Calculated properties

formula	symmetry	system	experiment	theory	computed min. direct gap [eV]
Cs2Te	Fm-3m	-	Cs2Te (Pnma): band gap = 3.3 eV	r2SCAN+D4	2.628
Sc3InN4	P4/mmm	uniaxially strained by +2% along [100], zero transverse strain	-	LDA	0.184
HfZrGeSiO8	I-4	-	-	PBE	4.315
CuAlCl4	Cmmm	pressurized to 6 GPa	CuAlCl4 (P-42c) at ambient pressure: optical gap = 4.39 eV (powder, diffuse reflectance)	RPBE	1.589
PdAs2	C2/c	-	-	GW (G0W0 from PBE)	0.851
YGaAlN3	P2_1	uniaxially strained by +2.4% along [010], zero transverse strain	-	HSE06@PBE	4.109
Pb2SbNbO6	Amm2	(001) in-plane biaxial strain of +2.4%	-	HSE06@PBE	2.818
Ba2SiN2Cl2	C2/m	pressurized to 2 GPa	-	HSE06	4.348